Q: What does DFT-PBEsol give for W₂SiP [P4mm]?
A: The lowest optical phonon frequency at Γ (imaginary shown as negative) is 156.2 cm^-1.

Q: What does DFT-PBEsol give for barium zinc oxide (Ba₂ZnO₃) [Pnma]?
A: The lowest optical phonon frequency at Γ (imaginary shown as negative) is 50.40 cm^-1, the orientationally averaged electronic relative permittivity εr,∞ is 4.552 and the mean long-wavelength refractive index is 2.134.

Task: estimate the HISS result for potassium gold selenide (KAuSe₂) [P4/mbm].
Answer: lowest optical phonon frequency at Γ (imaginary shown as negative) 15.54 cm^-1

Q: What does DFT-r2SCAN give for MgSn₃S₂Se₂ [R3m]?
A: The lowest optical phonon frequency at Γ (imaginary shown as negative) is 36.00 cm^-1.

Task: estimate the DFT-PBEsol result for ordered Mg₀.₅Cd₀.₅O [R3m] (biaxial ε∥ = +3.6%, (0001) plane).
Answer: lowest optical phonon frequency at Γ (imaginary shown as negative) 95.24 cm^-1, orientation-averaged phonon thermal conductivity at 300 K 18.40 W/(m·K), κL perpendicular to c at 300 K 21.10 W/(m·K) and average κL at 300 K (isotopically pure) 19.53 W/(m·K)

Q: What does DFT-r2SCAN give for Sr2FeTaO6 [Fm-3m] (remark: not the ground state)?
A: The lowest optical phonon frequency at Γ (imaginary shown as negative) is -122.9 cm^-1.

Q: What does PET-OMat-S (machine-learned potential) give for ordered Zn₀.₅Cd₀.₅Se [P4̄m2]?
A: The lowest optical phonon frequency at Γ (imaginary shown as negative) is 39.96 cm^-1.

Q: What does DFT-HSE06 give for strontium aluminum oxide (Sr₃AlO) [Pm3̄m] (lattice fixed to that of Sr₃InO)?
A: The lowest optical phonon frequency at Γ (imaginary shown as negative) is 85.05 cm^-1.

Q: What does SG4 give for ordered Hg₀.₄Zn₀.₆S₀.₄Te₀.₆ [R3m]?
A: The lowest optical phonon frequency at Γ (imaginary shown as negative) is 17.95 cm^-1.

Q: What does DFT-r2SCAN give for SnSi2 [I41/amd] (-2.25% biaxial strain in the (001) plane)?
A: The lowest optical phonon frequency at Γ (imaginary shown as negative) is 71.00 cm^-1, the orientation-averaged phonon thermal conductivity at 300 K is 47.16 W/(m·K), the κL perpendicular to c at 300 K is 52.99 W/(m·K), the κL,c(300 K) is 35.49 W/(m·K) and the average κL at 300 K (isotopically pure) is 54.27 W/(m·K).

Task: estimate the DFT-r2SCAN result for GaAl2N3 [Imm2] (+2% biaxial strain in the (001) plane).
Answer: lowest optical phonon frequency at Γ (imaginary shown as negative) 232.5 cm^-1, orientation-averaged phonon thermal conductivity at 300 K 101.2 W/(m·K) and average κL at 300 K (isotopically pure) 105.8 W/(m·K)

Task: estimate the SevenNet-0 (machine-learned potential) result for rubidium magnesium oxide (Rb₂MgO₂) [Ibam].
Answer: lowest optical phonon frequency at Γ (imaginary shown as negative) 44.53 cm^-1

Q: What does SevenNet-l3i5 (machine-learned potential) give for lead tin mercury selenide (Pb₂Sn₃HgSe₆) [Cm] (lattice fixed to that of Pb₂Sn₃HgS₆)?
A: The lowest optical phonon frequency at Γ (imaginary shown as negative) is 25.61 cm^-1.

Q: What does DFT (LDA) give for alpha-TiCr₂ (uniaxially strained by +1% along [111])?
A: The lowest optical phonon frequency at Γ (imaginary shown as negative) is 235.5 cm^-1.

Task: estimate the r²SCAN+rVV10 result for Ni₅SbTe₂ [I4/mmm].
Answer: lowest optical phonon frequency at Γ (imaginary shown as negative) 69.28 cm^-1

Q: What does DFT-r2SCAN give for orthorhombic V₂O₅ [Pmmn] (uniaxially strained by +3% along [010])?
A: The lowest optical phonon frequency at Γ (imaginary shown as negative) is 69.92 cm^-1.

Task: estimate the DFT-PBEsol result for ferroelectric orthorhombic HfO₂ (sheared by +1.2% between the [100] and [010] axes).
Answer: lowest optical phonon frequency at Γ (imaginary shown as negative) 119.6 cm^-1, orientationally averaged electronic relative permittivity εr,∞ 5.133 and mean long-wavelength refractive index 2.266
Measurements on unstrained HfO2 (phase not stated) find an electronic permittivity of 4 (from refractive index squared) and a refractive index of 1.95 (infrared).

Task: estimate the DFT-r2SCAN result for the Mg-Rh-Zn compound MgRhZn [Amm2] (biaxial ε∥ = +2%, (100) plane).
Answer: lowest optical phonon frequency at Γ (imaginary shown as negative) 83.86 cm^-1

Task: estimate the r²SCAN+D4 result for zinc indium selenide (ZnIn₂Se₄) [P4̄2m].
Answer: lowest optical phonon frequency at Γ (imaginary shown as negative) 55.04 cm^-1, orientationally averaged electronic relative permittivity εr,∞ 6.854 and mean long-wavelength refractive index 2.618
Experiment gives ZnIn2Se4 (I-4) an electronic permittivity of 6.84 (film, nanostructure, transmittance and reflectance).

Task: estimate the HSE12 result for the V-Rh compound VRh₃ [Pm3̄m] (+1.5% [111] uniaxial strain, lateral dimensions fixed).
Answer: lowest optical phonon frequency at Γ (imaginary shown as negative) 92.37 cm^-1

Task: estimate the DFT-r2SCAN result for AgTlGeF6 [P312] (-4.5% biaxial strain in the (0001) plane, other dimensions held).
Answer: lowest optical phonon frequency at Γ (imaginary shown as negative) -75.40 cm^-1, orientationally averaged electronic relative permittivity εr,∞ 2.497, mean long-wavelength refractive index 1.580 and birefringence (ne − no) -0.010

Task: estimate the DFT-r2SCAN result for Cd₃S₂Te [P6₃mc].
Answer: lowest optical phonon frequency at Γ (imaginary shown as negative) 18.89 cm^-1, orientation-averaged phonon thermal conductivity at 300 K 3.753 W/(m·K), κL perpendicular to c at 300 K 4.190 W/(m·K), κL,c(300 K) 2.880 W/(m·K) and average κL at 300 K (isotopically pure) 3.830 W/(m·K)

Task: estimate the DFT-PBEsol result for calcium iridium nickel oxide (Ca₂IrNiO₆) [I4/m].
Answer: lowest optical phonon frequency at Γ (imaginary shown as negative) -124.0 cm^-1

Task: estimate the DFT-r2SCAN result for scandium nitride (ScN) [P6̄m2] (remark: doubtful).
Answer: lowest optical phonon frequency at Γ (imaginary shown as negative) -133.9 cm^-1

Task: estimate the PET-OMat-S+D3(BJ) (machine-learned potential) result for Ge₅C₃ [I4̄2m].
Answer: lowest optical phonon frequency at Γ (imaginary shown as negative) 143.6 cm^-1

Task: estimate the DFT-r2SCAN result for ordered GeS₀.₂₅Se₀.₂₅Te₀.₅ [R3m] (biaxial ε∥ = -1.5%, (0001) plane).
Answer: lowest optical phonon frequency at Γ (imaginary shown as negative) 39.65 cm^-1

Q: What does optB88-vdW give for LaAgAs [P63/mmc]?
A: The lowest optical phonon frequency at Γ (imaginary shown as negative) is 39.70 cm^-1.

Q: What does DFT-PBEsol give for BaMgAsBr [P4/nmm]?
A: The lowest optical phonon frequency at Γ (imaginary shown as negative) is 47.12 cm^-1, the orientationally averaged electronic relative permittivity εr,∞ is 7.322 and the mean long-wavelength refractive index is 2.706.

Q: What does EAM (force field) give for the Au-Al compound AuAl [P6/mmm]?
A: The lowest optical phonon frequency at Γ (imaginary shown as negative) is -63.81 cm^-1.

Task: estimate the DFT-r2SCAN result for the Fe-Ni-Ga compound Fe₅NiGa₂ [I4/mmm] (biaxial ε∥ = -1%, (100) plane).
Answer: lowest optical phonon frequency at Γ (imaginary shown as negative) 100.1 cm^-1

Q: What does DFT-PBEsol give for ordered Ga₀.₆₂₅Al₀.₃₇₅N [P3m1]?
A: The lowest optical phonon frequency at Γ (imaginary shown as negative) is 63.36 cm^-1, the orientationally averaged electronic relative permittivity εr,∞ is 5.342, the mean long-wavelength refractive index is 2.311 and the birefringence (ne − no) is 0.035.

Task: estimate the DFT-PBEsol result for LaAsO4 [I41/a].
Answer: lowest optical phonon frequency at Γ (imaginary shown as negative) 111.4 cm^-1, orientationally averaged electronic relative permittivity εr,∞ 4.095, mean long-wavelength refractive index 2.023 and birefringence (ne − no) -0.015